Computed values

NbNiSn in F-43m, no. 216 was studied in MACE-MPA-0 (machine-learned potential), where its volume equals 17.9 Å³/atom.
Within HSE06 hybrid DFT, NiAs-type niobium(II) sulfide in P6_3/mmc, no. 194 (under uniaxial strain of -2% in the [1-100] direction) is found to have a volume of 15.1 Å³/atom. Measurements on unstrained NbS (P63/mmc) find a volume of 15.42 Å³/atom (diffraction).
Within DFT (PBEsol), In2AlGa3Sb6 in P1 is found to have a volume of 30.5 Å³/atom.
Within r²SCAN+D3(BJ), Hg3Ga3TeSe2I3 in P31m, no. 157 is found to have a volume of 30.9 Å³/atom.
Within PET-MAD-S 1.6 (machine-learned potential), MgAg2SiSe4 in I-42m, no. 121 (under uniaxial strain of -1.5% in the [001] direction) is found to have a volume of 25.0 Å³/atom.
Within PET-OMAD-S (machine-learned potential), In2Ga5As6Sb in R3m is found to have a volume of 25.1 Å³/atom.
Within BEEF-vdW, HfO2 in Pca21 is found to have a volume of 11.3 Å³/atom. In the lab, HfO2 (P21/c) shows a volume of 11.53 Å³/atom (diffraction).
L12 NbIr3 (biaxially strained by +2.25% in the (001) plane) was studied in AM05, where its volume equals 15.0 Å³/atom. Experimentally, unstrained NbIr3 (Pm-3m) has a volume of 14.72 Å³/atom (diffraction).